## beta-NiGa, -3% (110) biaxial strain
SevenNet-0 (machine-learned potential) results
elastic strain energy: 14.22 meV atom⁻¹
average in-plane stress (tensile positive): -6.617 GPa

## Rb5Cl3Br2 (Immm), +1% biaxial strain in the (001) plane
optB88-vdW results
calculated direct gap E_g,dir: 4.398 eV

## Rb4Cd2CS2 (P4/mmm)
DFT (LDA) results
D(E) averaged from about 0.2 eV below to about 0.2 eV above E_F: 0.650 states/eV per atom

## Sn2SbTaO6 (Amm2)
DFT-HSE06 results
calculated band gap: 1.9 eV

## Ga5AlN5P (P3m1), at p = 4 GPa
DFT-PBEsol results
average volume per atom: 12 Å^3/atom

## SrCaAl4Si4 (P2/m)
DFT-PBE results
lattice parameter a: 7.217 angstrom
b-axis lattice constant: 4.194 angstrom
c-axis lattice parameter: 7.264 angstrom
ρ: 2.628 g cm⁻³
average nearest-neighbour interatomic distance: 2.632 angstrom
conventional-cell β: 90.01 deg

## Tl2ClI (Amm2), -0.8% (001) biaxial strain
optB88-vdW results
elastic strain energy: 0.735 meV atom⁻¹
average in-plane stress (tensile positive): -0.414 GPa

## marcasite-type RuAs2 (Pnnm), uniaxial strain ε = +1.5% along [010]
WC results
average volume per atom: 17 Å^3/atom
measured: unstrained RuAs2 (Pnnm): volume 16.61 Å³/atom (diffraction)

## SnSiO4 (P63), -3% (0001) biaxial strain
DFT-PBE results
elastic strain energy: 6.257 meV atom⁻¹
average in-plane stress (tensile positive): -1.635 GPa

## boron carbide (B13C2)
DFT-r2SCAN results
D(E) averaged from about 0.4 eV below to about 0.4 eV above E_F: 0.197 states/eV per atom

## SnSi4C5 (R3m)
DFT-PBEsol results
remark: without LO-TO splitting
highest Γ-point phonon frequency: 911 cm-1

## CsKAgScCl6 (F-43m)
DFT-PBE results
ΔE_f: -1.8 eV per atom

## MgCdIn4O8 (F-43m), uniaxial strain ε = -1% along [110]
SevenNet-0 (machine-learned potential) results
average volume per atom: 14 Å^3/atom

## PbFe2TiO6 (R3)
DFT-PBE results
maximum site-projected spin moment: 3.893 μ_B

## Cd3Be3S5Se (P3m1), +2% uniaxial strain along [0001], other dimensions held
HSE06@PBE results
calculated band gap: 2.4 eV

## HfSiW2O10 (Pmm2), with the lattice vectors of HfGeW2O10
DFT-PBE results
remark: doubtful
D(E) averaged from about 0.4 eV below to about 0.4 eV above E_F: 0.082 states/eV per atom